{"compound": "gallium aluminum phosphide GaAl2P3", "space_group": "I-4m2, tetragonal", "system": "(001)-plane biaxial strain: +2%", "method": "HSE06", "calculated smallest direct gap [eV]": 2.322}
{"compound": "sodium platinum selenide Na2PtSe2", "space_group": "Cmc2_1, orthorhombic", "method": "evGW@r²SCAN", "calculated smallest direct gap [eV]": 2.870}
{"compound": "titanium platinum oxide TiPtO4", "space_group": "I4_1md, tetragonal", "method": "DD-RSH-CAM", "calculated smallest direct gap [eV]": 3.022}
{"compound": "Ca2 F2 Na2 Se1 Te1", "space_group": "P4mm, tetragonal", "method": "HSE06", "calculated smallest direct gap [eV]": 2.692, "hole mass (harmonic mean over directions) [m_e]": 0.619, "shear modulus (Hill average) [GPa]": 16.91, "Young's modulus (Hill average) [GPa]": 44.93, "elastic constant C11 [GPa]": 78.73, "elastic constant C12 [GPa]": 21.55}
{"compound": "rock salt NaF", "space_group": "Fm-3m, cubic", "system": "(111)-plane biaxial strain: -3%", "method": "PBEsol+D3", "calculated smallest direct gap [eV]": 6.419, "lab value": "unstrained NaF (Fm-3m): band gap 11.5 eV (approximate)"}
{"compound": "β-GaSe", "space_group": "P6_3/mmc, hexagonal", "system": "(10-10)-plane biaxial strain: +2%", "method": "DD-RSH-CAM", "calculated smallest direct gap [eV]": 2.326, "lab value": "unstrained GaSe (P63/mmc): smallest direct gap 1.97 eV (powder, diffuse reflectance)"}
{"compound": "potassium thallium indium iodide K2Tl3InI6", "space_group": "C2, monoclinic", "method": "DD-RSH-CAM+SOC", "calculated smallest direct gap [eV]": 3.344}
{"compound": "ordered Ba0.5Ca0.5O", "space_group": "P6_3/mmc, hexagonal", "method": "HISS", "calculated smallest direct gap [eV]": 5.257, "hole mass (harmonic mean over directions) [m_e]": 0.847, "shear modulus (Hill average) [GPa]": 51.68, "Young's modulus (Hill average) [GPa]": 131.4, "elastic constant C11 [GPa]": 162.4, "elastic constant C12 [GPa]": 68.88}
{"compound": "Ge1 Li2 Se3", "space_group": "Imm2, orthorhombic", "method": "M11", "calculated smallest direct gap [eV]": 6.428}
{"compound": "SiGe2", "space_group": "Imm2", "method": "HSE06", "calculated smallest direct gap [eV]": 1.623}
{"compound": "Br1 I2 Li2 Na1", "space_group": "I4/mmm, tetragonal", "system": "P = 4 GPa", "method": "MS1", "calculated smallest direct gap [eV]": 5.580}
{"compound": "LuScTe2BrCl", "space_group": "Pmm2", "method": "DD-RSH-CAM", "calculated smallest direct gap [eV]": 2.107}
{"compound": "Be1 Cd1 Hg1 S4 Zn1", "space_group": "Pm, monoclinic", "method": "GGA-PBEsol", "calculated smallest direct gap [eV]": 1.228}
{"compound": "ordered SnS0.25Se0.25Te0.5", "space_group": "R3m, rhombohedral", "system": "(11-20)-plane biaxial strain: +3.6%", "method": "HSE06", "remark": "doubtful: the cells may differ in a second way, such as a distortion that only some of them made, so their differences needn't come from the stated change", "calculated smallest direct gap [eV]": 0.544}
{"compound": "Br4 F4 Pb3 Sn1", "space_group": "Cm, monoclinic", "method": "r²SCAN+rVV10", "remark": "doubtful: the cells may differ in a second way, such as a distortion that only some of them made, so their differences needn't come from the stated change", "calculated smallest direct gap [eV]": 3.170}
{"compound": "aluminum tin selenide AlSnSe3", "space_group": "P-31m, trigonal", "method": "HSE06+D3(BJ)", "calculated smallest direct gap [eV]": 1.629}